Computed values

Within SevenNet-l3i5 (machine-learned potential), Ta8In2SnPbC4 in Imm2 is found to have a formation enthalpy of -0.37 eV/atom.

Within DFT-LDA, a two-dimensional crystal of W2Mo3S9Se in Cm (1L) (remark: doubtful: it includes the strain energy of another functional's geometry) is found to have a formation enthalpy of -0.98 eV/atom.

Rb2MgCdF6 in Fm-3m was studied in BLYP+D3(BJ) (remark: doubtful: it includes the strain energy of another functional's geometry), where its formation enthalpy equals -3.16 eV/atom.

Within r²SCAN, Mg4NiCu2 in R-3m is found to have a formation enthalpy of -0.03 eV/atom.

Within r²SCAN, ScZr4In5 in P4/mmm is found to have a formation enthalpy of -0.46 eV/atom.

In experiments on NbSn0.3333 (alloy, Pm-3n), the formation enthalpy is -21.59 kJ/mol (298 K, Knudsen effusion mass spectrometry at high temperature). Within PET-OMat-S (machine-learned potential), A15 Nb3Sn in Pm-3n is found to have a formation enthalpy of -0.18 eV/atom.

Within GGA-PBEsol, MnRuBiP3 in Pm is found to have a formation enthalpy of -0.26 eV/atom.

Rb3LaCl6 in C2/m was studied in r²SCAN, where its formation enthalpy equals -2.45 eV/atom.